alpha-Ca (pressurized to 3 GPa) was studied in PET-OMAD-S (machine-learned potential), where its bulk modulus B equals 26 GPa. As measured, Ca (Fm-3m) at ambient pressure has a bulk modulus of 18.26 GPa.
tetragonal AlCuIrRu (P4mm) was studied in PET-OMat-S (machine-learned potential), where its bulk modulus B equals 196 GPa.
hexagonal N4Ta3V (P-6m2) was studied in PET-OMAD-S (machine-learned potential), where its bulk modulus B equals 315 GPa.
Within DFT (PBEsol), Cu4BrCl3 (P-43m) is found to have a bulk modulus B of 60 GPa.
Within DFT (PBEsol), Ga3BP4 (P-43m) is found to have a bulk modulus B of 99 GPa.
Within DFT (PBEsol), CsCl-type AlNi is found to have a bulk modulus B of 173 GPa. As measured, AlNi (Pm-3m) has a bulk modulus of 158 GPa.
Within PET-OMAD-S (machine-learned potential), Be (P63/mmc) is found to have a bulk modulus B of 119 GPa. In the lab, it shows a bulk modulus of 109.9 GPa (hexagonal close-packed (alpha), 300 K, synchrotron x-ray diffraction in diamond anvil cell).
cubic V3W (Fm-3m) was studied in DFT (PBEsol), where its bulk modulus B equals 228 GPa.
Ti2NbCN2 (P3m1) was studied in DFT (PBEsol), where its bulk modulus B equals 300 GPa.
Within DFT (PBEsol), trigonal GaN3Sc2 (P-3m1) is found to have a bulk modulus B of 217 GPa.
Within EAM (force field), tetragonal Al5Ni (P4/mmm) is found to have a bulk modulus B of 81 GPa.
thortveitite (Sc2Si2O7) (C2/m) was studied in PET-OMAD-S (machine-learned potential), where its bulk modulus B equals 164 GPa.